First-principles data

Task: estimate the PBEsol result for MgCu2-type CaAl₂.
Answer: volume 20.9 Å³ per atom
In the lab, it shows a volume of 21.49 Å³/atom (diffraction).

Q: What does a calculation of effective masses (r²SCAN on HSE06's structure, without spin-orbit coupling) give for Ba1 O2 Zn1 [P3₁21, No. 152]?
A: The mean hole mass is 4.60 mₑ, the density-of-states mass of the electrons is 0.39 mₑ, the electron mass in the lightest direction is 0.37 mₑ, the electron mass in the heaviest direction is 0.42 mₑ, the electrons' distance to the next band at their edge is 1.69 eV and the density-of-states mass of the holes is 5.61 mₑ.

Q: What does r²SCAN give for Pd1 Sr2 [R-3m, No. 166]?
A: The net magnetic moment is 0.00 μB per atom.

Q: What does r²SCAN give for Al1 B2 [I4₁/amd, No. 141]?
A: The density is 3.24 g/cm³, the cohesive energy is 5.22 eV/atom and the states at Fermi level is 0.137 per eV per atom.
In experiments on Al1 B2 (hexagonal, P6/mmm), the density is 3.19 g/cm³ (X-ray).

Q: What does HSE06 give for Ge7 Sb2 Se10 [R-3m, No. 166]?
A: The computed band gap is 0.28 eV.

Q: What does HSE06 give for I3 In1 Mg2 Te2 [P3m1, No. 156]?
A: The computed band gap is 1.94 eV.

Task: estimate the r²SCAN result for LiBaScF6 [F-43m] (remark: without LO-TO splitting).
Answer: highest zone-center phonon frequency 534 cm⁻¹

Task: estimate the r²SCAN result for NaTaO3 [R3m].
Answer: volume 12.3 Å³ per atom
When NaTaO3 (Pnma) is measured, the volume is 11.74 Å³/atom (diffraction).

Task: estimate the DD-r²SCANH with spin-orbit coupling result for ordered CsBr₂.₂₅Cl₀.₇₅ [Pm, No. 6].
Answer: computed band gap 4.53 eV

Task: estimate the r²SCAN+rVV10 result for Pb4 Se2 Ta1 [P-3m1, No. 164].
Answer: formation energy -0.41 eV per atom

Task: estimate the PBEsol result for Cu1 Li5 Ni1 Si2 [P3m1, No. 156].
Answer: volume 12.7 Å³ per atom

Q: What does r²SCAN give for NaLuW2O8 [I-4]?
A: The density is 7.83 g/cm³, the energy above competing phases is 6 meV/atom and the cohesive energy is 6.39 eV/atom.

Task: estimate the PBEsol result for K1 Mg1 Na1 O4 Ti1 [I-4, No. 82].
Answer: formation energy -2.50 eV per atom

Q: What does PBEsol give for Pd2 Sr1 Zn2 [I4/mmm, No. 139]?
A: The volume is 19.4 Å³ per atom.

Q: What does r²SCAN give for C1 Cd1 N2 [R3m, No. 160]?
A: The density-of-states mass of the electrons is 0.61 mₑ, the electron mass in the lightest direction is 0.54 mₑ, the electron mass in the heaviest direction is 0.82 mₑ, the electrons' distance to the next band at their edge is 4.88 eV, the density-of-states mass of the holes is 2.71 mₑ and the hole mass in the lightest direction is 1.37 mₑ.

Task: estimate the HSE06 result for O6 Sb2 W1 [P2₁, No. 4].
Answer: computed least direct gap 2.73 eV
Experiment gives O6 Sb2 W1 (P-1) a band gap of 2.42 eV (nanostructure, UV-vis absorption edge of a suspension).

Task: estimate the Boltzmann equation in PET-OMat (on a structure that the potential relaxed and DFT didn't) result for Co1 Sb1 Te1 [P2₁3, No. 198] (temperature: 300, grain: 50).
Answer: free path beyond which half of the heat is carried at 300 K by the Boltzmann equation in a learned potential 90.8 nm and mean lattice thermal conductivity in grains of 50 nm at 300 K by the Boltzmann equation in a learned potential 4.4 W/(m K)

Task: estimate the r²SCAN result for Lu1 Re2 Si2 [I4/mmm, No. 139].
Answer: share of sunlight that a flat surface absorbs 45 %, plasmonic quality −ε1/ε2 at 633 nm 0.17, reflectance at 633 nm 55 %, transmittance of daylight through a film 10 nm thick 32 %, contrast of the reflectance between polarisations at 633 nm 14 points and ratio of the second-greatest to the greatest of the three principal plasma energies 1

Task: estimate the HSE06 result for WPtIn4 [F222].
Answer: computed band gap 0.48 eV

Task: estimate the rev-vdW-DF2 result for ordered Sb₂Te₁.₅Se₁.₅ [Cm, No. 8].
Answer: net magnetic moment 0.00 μB per atom

Task: estimate the r²SCAN result for Li2NbSbO6 [P-1] (remark: without LO-TO splitting).
Answer: highest zone-center phonon frequency 790 cm⁻¹

Task: estimate the r²SCAN result for C2 Ni1 Sc1 [Amm2, No. 38].
Answer: net magnetic moment 0.00 μB per atom

Q: What does r²SCAN+rVV10 give for F1 O1 Pb1 Tl1 [Pmc2₁, No. 26]?
A: The computed least direct gap is 3.00 eV.

Q: What does r²SCAN give for Ca2 O4 Sr1 [I4/mmm, No. 139]?
A: The formation energy is -2.67 eV per atom.

Q: What does an optimally tuned hybrid with spin-orbit coupling give for SrZnSnSe4 [Ama2]?
A: The computed band gap is 2.87 eV.
As measured, SrZnSnSe4 (orthorhombic) has a band gap of 2.14 eV.

Task: estimate the r²SCAN result for orthorhombic SnSe [Pnma, No. 62].
Answer: hole mass in the heaviest direction 0.71 mₑ, holes' distance to the next band at their edge 0.41 eV, electrons' least distance to the next band, among the states near their edge 0.58 eV, holes' least distance to the next band, among the states near their edge 0.06 eV and mean electron mass within the layers in r2SCAN 0.17 mₑ
Measurements on it find a hole mass of 0.15 m_e (orthorhombic, density-of-states).

Q: What does r²SCAN+rVV10 give for Al2TeS4 [P42/mnm]?
A: The density is 3.07 g/cm³, the energy above competing phases is 31 meV/atom and the cohesive energy is 4.05 eV/atom.

Task: estimate the r²SCAN+rVV10 result for O2 Te1 [I4₁/a, No. 88].
Answer: volume 14.7 Å³ per atom
Experimentally, O2 Te1 (P41212) has a volume of 14.70 Å³/atom (diffraction).

Q: What does PBEsol give for Al1 B1 W1 [Cmcm, No. 63]?
A: The density is 10.68 g/cm³ and the states at Fermi level is 0.20 per eV per atom.

Q: What does r²SCAN give for As1 Zr3 [I-4, No. 82]?
A: The spin polarisation of the current, negative for the minority spin is 0.0 %, the lowest plasma frequency of any direction is 1.35 eV, the highest plasma frequency of any direction is 1.71 eV, the resistivity times mean free path is 45.0 10⁻¹⁶ Ω m², the resistivity times mean free path, along the best axis is 34.0 10⁻¹⁶ Ω m² and the resistivity times mean free path, along the worst axis is 53.7 10⁻¹⁶ Ω m².

Task: estimate the r²SCAN result for Ga1 In1 O4 Si1 [P6₃, No. 173] (non-spin-polarized).
Answer: density 4.25 g/cm³ and cohesive energy 5.20 eV/atom

Task: estimate the r²SCAN result for LaCu2Al2 [I4/mmm].
Answer: density 5.70 g/cm³, energy above competing phases 20 meV/atom, cohesive energy 4.20 eV/atom and states at Fermi level 0.56 per eV per atom